Task: estimate the DFT-r2SCAN result for a Te substitutional on Hf in tetragonal strontium hafnate (with 25% tellurium) (remark: doubtful: the cell's symmetry or starting geometry may have kept it from a lower structure).
Answer: calculated widest DOS gap near the Fermi level E$_F$ 2.634 eV and calculated occupied-unoccupied gap 2.634 eV
Measurements on undoped SrHfO3 (cubic perovskite, Pm-3m) find a band gap of 6.1 eV.

Q: What does HSE06+D3(BJ) give for a neutral Br vacancy (next to 2 Ca and 1 Hg) in Ca2HgBr6 (space group C2/m) (27-atom cell, from the pure elements) (remark: doubtful: it includes the strain energy of another functional's geometry)?
A: The defect formation energy is 3.06 eV.

Task: estimate the rMGGAC result for the (110) surface of RuPtP (space group F-43m) (3.9 Å film).
Answer: calculated bandgap 0.00 eV

Q: What does DFT-PBEsol give for MgGeP2 (space group Fdd2)?
A: The V/N is 21.9 Å3/atom.

Q: What does DFT-PBEsol give for a S substitutional on Br in RbAgH$_2$Br$_4$ (space group I222) (substituted fraction x = 1/16) (remark: doubtful: the result may have an error that comes from the set-up or the analysis)?
A: The maximum spin magnetic moment on a single atom is 0.180 μB.

Q: What does PET-OMAD-S (machine-learned potential) give for Ag$_4$Pt$_5$ intermetallic (space group I4/mmm)?
A: The modulus of rigidity (Hill average) is 53.23 GPa, the E$_{VRH}$ is 146.2 GPa, the C11 is 289.4 GPa, the C12 is 126.8 GPa, the C13 is 161.9 GPa and the C33 is 244.3 GPa.

Q: What does MACE-MPA-0 (machine-learned potential) give for Bi$_8$O$_8$TeS$_3$ (space group C2/m)?
A: The speed of sound (shear waves, polycrystal) is 1.691 km/s and the θ$_D$ from elastic constants is 212.7 K.

Q: What does LDA+SOC give for FeCoPt2O6 (space group Cmmm)?
A: The D(E) averaged from about 0.4 eV below to about 0.4 eV above E$_F$ is 0.595 states/eV per atom, the maximum spin magnetic moment on a single atom is 3.646 μB and the largest orbital moment magnitude on any atom is 0.134 μB.

Q: What does r2SCAN+SOC give for the (10-10) surface of MgScGa (space group P63/mmc) (4.1 Å film)?
A: The D(E) averaged from about 0.2 eV below to about 0.2 eV above E$_F$ is 1.131 states/eV per atom.

Q: What does SCAN+rVV10 give for a La substitutional on Ta (site 1 of 2) in triclinic bismuth tantalate (substituted fraction x = 1/4)?
A: The calculated widest DOS gap near the Fermi level E$_F$ is 1.895 eV and the calculated occupied-unoccupied gap is 1.455 eV.
Measurements on undoped BiTaO4 (P-1) find a band gap of 2.77 eV (powder, UV-visible diffuse reflectance).

Q: What does r2SCAN+SOC give for a Rh substitutional on Si (6-fold site) in Pt$_2$Si$_3$ (platinum silicide) (space group P6$_3$/mmc) (with 4.17% rhodium)?
A: The D(E) averaged from about 0.4 eV below to about 0.4 eV above E$_F$ is 0.273 states/eV per atom.

Q: What does SevenNet-0 (machine-learned potential) give for LuY$_2$Co$_9$ intermetallic (space group R$\bar{3}$m)?
A: The V/N is 14.4 Å3/atom.

Q: What does DFT-HSE06 give for an In substitutional on B (3-fold site) in alpha-lanthanum metaborate (substituted fraction x = 1/12)?
A: The calculated widest DOS gap near the Fermi level E$_F$ is 5.986 eV and the calculated occupied-unoccupied gap is 5.986 eV.

Task: estimate the r2SCANh result for Br substituting for O (site 3 of 8) in SiO2 (space group P1) (1 in 32).
Answer: calculated occupied-unoccupied gap 3.334 eV, net spin magnetisation per cell 1 μB and maximum spin magnetic moment on a single atom 0.297 μB

Q: What does DFT-r2SCAN give for neutral interstitial Cs in Cs$_2$MgCrH$_6$ (cesium magnesium chromium hydride) (space group P$\bar{3}$m1) (pure-element reservoirs, 30-atom supercell) (remark: doubtful: a label or description may not fit the structure that was computed)?
A: The defect formation energy is 2.57 eV.

Task: estimate the DFT-HSE06 result for a (10$\bar{1}$0) slab of CoNi$_2$Cu$_2$ intermetallic (space group P$\bar{3}$m1) (film thickness 8.6 Å).
Answer: E$_{vac}$ − E$_F$ 4.00 eV

Q: What does DFT-PBEsol give for the (11$\bar{2}$0) tantalum arsenide surface (space group P6$_3$/mmc) (film thickness 10.0 Å)?
A: The γ$_{surf}$ is 1.94 J/m2.

Q: What does DFT-HSE06 give for the (110) surface of BaCaZnAs2 (space group Cmc21) (12.5 Å film)?
A: The calculated minimum direct band gap is 1.444 eV.

Q: What does r2SCAN+D3(BJ)-ATM give for a 2D form of Hf$_3$PtS$_4$Te$_4$ (space group P2/m) (1L nanosheet)?
A: The cleavage energy is 0.23 J/m2.

Task: estimate the DFT-r2SCAN result for the (1 0 0) Cs$_2$MnF$_2$Cl$_4$ surface (space group I4/mmm) (film thickness 3.4 Å).
Answer: calculated bandgap 1.65 eV

Task: estimate the DFT-HSE06 result for Y$_2$Ni$_2$Te (yttrium nickel telluride) (space group P$\bar{6}$m2).
Answer: D(E) averaged from about 0.4 eV below to about 0.4 eV above E$_F$ 0.646 states/eV per atom

Q: What does DFT-r2SCAN give for ScNbRuRh intermetallic (space group F$\bar{4}$3m)?
A: The V/N is 16.1 Å3/atom.

Task: estimate the DFT-PBEsol result for BaN$_3$Cl (space group P2$_1$/m).
Answer: median photon energy hν for optical transitions 7.829 eV

Task: estimate the DFT-PBEsol result for a P substitutional on Se (4-fold site) in orthorhombic copper(II) selenide (substituted fraction x = 1/18).
Answer: D(E) averaged from about 0.4 eV below to about 0.4 eV above E$_F$ 0.427 states/eV per atom